[PBE] phase III KNO3, +3% [1-100] uniaxial strain: lattice constant a = 5.634 Å, density = 2.006 g cm⁻³, average nearest-neighbor distance ⟨d_NN⟩ = 1.586 Å, shortest N–neighbor distance in the first coordination shell = 1.269 Å, longest N–X distance (X = first-shell neighbor) = 1.273 Å, mean ε_trans = -1.046 % [experiment: unstrained KNO3 (R3m): a = 5.487, c = 9.156 Å (diffraction); unstrained KNO3 (α, orthorhombic, G0_2, Pnma): density = 2.109 g/cm³]
[PBEsol] SnNiCu2 (space group Fm-3m): lattice constant a = 5.976 Å, density = 9.474 g cm⁻³, average nearest-neighbor distance ⟨d_NN⟩ = 2.588 Å [experiment: a = 5.984 Å (D0_3)]
[PBEsol] AlCrW2N2 (space group P4mm), (001)-plane biaxial strain: -0.5%: lattice constant a = 2.875 Å, lattice constant c = 8.062 Å, density = 11.83 g cm⁻³, average nearest-neighbor distance ⟨d_NN⟩ = 2.160 Å, shortest W–neighbor distance in the first coordination shell = 2.063 Å, longest W–X distance (X = first-shell neighbor) = 2.206 Å
[r²SCAN] GaCd (space group Pnma) (remark: doubtful): lattice constant a = 5.758 Å, lattice constant c = 7.092 Å
[PBE] Ni3Pd2Co (space group Amm2): lattice constant a = 3.752 Å, b-axis length = 3.748 Å, lattice constant c = 10.66 Å, density = 9.920 g cm⁻³, average nearest-neighbor distance ⟨d_NN⟩ = 2.507 Å, shortest Pd–neighbor distance in the first coordination shell = 2.641 Å
[PBEsol] cubic SrTiO3 (space group Pm-3m), at 20 GPa: lattice constant a = 3.782 Å, density = 5.632 g cm⁻³, average nearest-neighbor distance ⟨d_NN⟩ = 2.048 Å, shortest Sr–neighbor distance in the first coordination shell = 2.674 Å, longest Sr–X distance (X = first-shell neighbor) = 2.674 Å, relative volume change = -8.508 % [experiment: SrTiO3 (Pm-3m) at ambient pressure: density = 5.12 g/cm³ (293 K); SrTiO3 (cubic perovskite, Pm-3m) at ambient pressure: a = 3.905 Å (bulk)]
[PBEsol] Pb4AuRh (space group I422): lattice constant a = 6.966 Å, lattice constant c = 5.775 Å, density = 13.38 g cm⁻³, average nearest-neighbor distance ⟨d_NN⟩ = 2.954 Å, shortest Au–neighbor distance in the first coordination shell = 2.887 Å, longest Au–X distance (X = first-shell neighbor) = 2.987 Å
[PBE] MnGeO3 (space group R3c): lattice constant a = 5.189 Å, lattice constant c = 13.32 Å, density = 5.630 g cm⁻³, average nearest-neighbor distance ⟨d_NN⟩ = 1.939 Å [experiment: MnGeO3 (orthopyroxene (enstatite type), Pbca): density = 4.777 g/cm³ (X-ray lattice constants)]
[PBEsol] Pb6S5Se (space group C2/m), (100)-plane biaxial strain: -1.5%: lattice constant a = 13.40 Å, b-axis length = 5.847 Å, lattice constant c = 8.273 Å, density = 7.988 g cm⁻³, average nearest-neighbor distance ⟨d_NN⟩ = 2.924 Å, shortest S–neighbor distance in the first coordination shell = 2.924 Å
[PBEsol] CoFe (space group Pm-3m), +3% uniaxial strain along [111]: lattice constant a = 2.813 Å, density = 8.566 g cm⁻³, average nearest-neighbor distance ⟨d_NN⟩ = 2.417 Å, shortest Co–neighbor distance in the first coordination shell = 2.417 Å, longest Co–X distance (X = first-shell neighbor) = 2.495 Å, mean ε_trans = -0.655 % [experiment: unstrained CoFe (wairauite, Pm-3m): a = 2.86 Å, density = 8.2 g/cm³]
[PBEsol] Co3TaLi4O8 (space group R-3m): lattice constant a = 5.824 Å, lattice constant c = 14.67 Å, density = 5.937 g cm⁻³, average nearest-neighbor distance ⟨d_NN⟩ = 2.026 Å
[PBEsol] AgNi (space group R-3m), +1% [0001] uniaxial strain: lattice constant a = 2.683 Å, lattice constant c = 13.09 Å, density = 10.17 g cm⁻³, average nearest-neighbor distance ⟨d_NN⟩ = 2.675 Å, shortest Ni–neighbor distance in the first coordination shell = 2.675 Å, longest Ni–X distance (X = first-shell neighbor) = 2.683 Å